r2SCAN+rVV10 predicts that monoclinic PtS<sub>4</sub>Ta (P2/m) (remark: doubtful: it includes the strain energy of another functional's geometry) has a formation energy of -0.8 eV atom⁻¹.
r2SCAN+D3(BJ) gives monoclinic NbO<sub>8</sub>SbSc<sub>2</sub> (Cm) (remark: doubtful: it includes the strain energy of another functional's geometry) a formation energy of -2.9 eV atom⁻¹.
AM05 gives tetragonal CdCu<sub>6</sub>Li (P4/mmm) (remark: doubtful: it relaxed to a cell whose proportions differ from the given one's by over 8%) a formation energy of 0.1 eV atom⁻¹.
PET-OMAD-S (machine-learned potential) predicts that In2GaP3 (P3m1) has a formation energy of -0.2 eV atom⁻¹.
GGA-PBEsol gives trigonal Cs<sub>2</sub>O<sub>4</sub>PbSi (P-3m1) a formation energy of -1.1 eV atom⁻¹.
DFT-LDA gives monoclinic HfSe<sub>4</sub>Sn (P2/m) (remark: doubtful: it includes the strain energy of another functional's geometry) a formation energy of -0.8 eV atom⁻¹.
PET-MAD-S 1.6 (machine-learned potential) predicts that trigonal AlB<sub>5</sub>In<sub>2</sub>N<sub>8</sub> (P3m1) has a formation energy of -0.4 eV atom⁻¹.
optB88-vdW predicts that hexagonal IrRu (P-6m2) (remark: doubtful: it includes the strain energy of another functional's geometry) has a formation energy of 0.0 eV atom⁻¹.
GGA-PBEsol predicts that Cd5ZnS3Se3 (P3m1) has a formation energy of -0.6 eV atom⁻¹.
GGA-PBEsol predicts that rhombohedral C<sub>2</sub>SiZr (R3m) has a formation energy of 0.0 eV atom⁻¹.
PW91 predicts that PbSnPF (Amm2) (remark: doubtful: it includes the strain energy of another functional's geometry) has a formation energy of -0.6 eV atom⁻¹.
DFT-LDA gives B2 IrAl (Pm-3m) a formation energy of -1.0 eV atom⁻¹. Experimentally, it has a formation enthalpy of -185 kJ/mol (give or take 0.018, by direct synthesis calorimetry).
r²SCAN predicts that monoclinic AlMg<sub>10</sub>Tl (C2) has a formation energy of 0.0 eV atom⁻¹.
vdW-DF-C09 predicts that tetragonal Cs<sub>2</sub>F<sub>4</sub>I<sub>2</sub>Zr (P4/mmm) (remark: doubtful: it includes the strain energy of another functional's geometry) has a formation energy of -2.6 eV atom⁻¹.
GGA-PBEsol gives LaAlP2 (P3m1) a formation energy of -0.6 eV atom⁻¹.
r²SCAN gives a 2D sheet of SSeSn a formation energy of -0.5 eV atom⁻¹.
GGA-PBE predicts that rhombohedral CHfNV (R3m) (remark: doubtful: it includes the strain energy of another functional's geometry) has a formation energy of -1.0 eV atom⁻¹.
GGA-PBEsol gives alpha-cesium chromium trichloride (P6<sub>3</sub>/mmc) (ferromagnetically ordered) (remark: doubtful: it includes the strain energy of another functional's geometry) a formation energy of -1.4 eV atom⁻¹.
SevenNet-l3i5 (machine-learned potential) gives triclinic O<sub>8</sub>P<sub>4</sub>Zr<sub>7</sub> (P-1) a formation energy of -2.3 eV atom⁻¹.
SevenNet-l3i5 (machine-learned potential) predicts that VCo2PdSi2 (P21/m) has a formation energy of -0.6 eV atom⁻¹.
GGA-PBE predicts that ZnSe2O5 (Pbcn) (remark: doubtful: it includes the strain energy of another functional's geometry) has a formation energy of -0.9 eV atom⁻¹. When it is measured, the formation enthalpy is -888.3 kJ/mol (single crystal, 298.15 K, solution calorimetry).
GGA-PBE predicts that monoclinic O<sub>8</sub>Ti<sub>2</sub>VW (C2/m) has a formation energy of -2.6 eV atom⁻¹.
PET-OMAD-S (machine-learned potential) predicts that rhombohedral ordered Ga<sub>3.5</sub>Al<sub>0.5</sub>NAs<sub>3</sub> (R3) has a formation energy of -0.2 eV atom⁻¹.
GGA-PBE predicts that Co3Ir (Pmm2) has a formation energy of 0.0 eV atom⁻¹.
MACE-MPA-0 (machine-learned potential) predicts that CaZn2As2 (P-3m1) has a formation energy of -0.7 eV atom⁻¹.
MACE-MPA-0 (machine-learned potential) gives NbPtS4 (P2/m) (remark: doubtful: it includes the strain energy of another functional's geometry) a formation energy of -0.5 eV atom⁻¹.
GGA-PBEsol predicts that Ag2GaAlS4 (Aem2) has a formation energy of -0.6 eV atom⁻¹.
GGA-PBEsol gives orthorhombic AsBInP (Ima2) a formation energy of 0.1 eV atom⁻¹.
GGA-PBEsol predicts that NaTl-type LiZn (Fd-3m) has a formation energy of -0.2 eV atom⁻¹.
DFT-LDA predicts that tetragonal P<sub>2</sub>SZn<sub>4</sub> (P4/mmm) has a formation energy of 0.0 eV atom⁻¹.
r²SCAN predicts that cubic ordered SrHf<sub>0.5</sub>Zr<sub>0.5</sub>O<sub>3</sub> (Fm-3m) has a formation energy of -3.6 eV atom⁻¹.
GGA-PBE predicts that Pb6S5Se (P-6m2) (remark: doubtful: it includes the strain energy of another functional's geometry) has a formation energy of -0.5 eV atom⁻¹.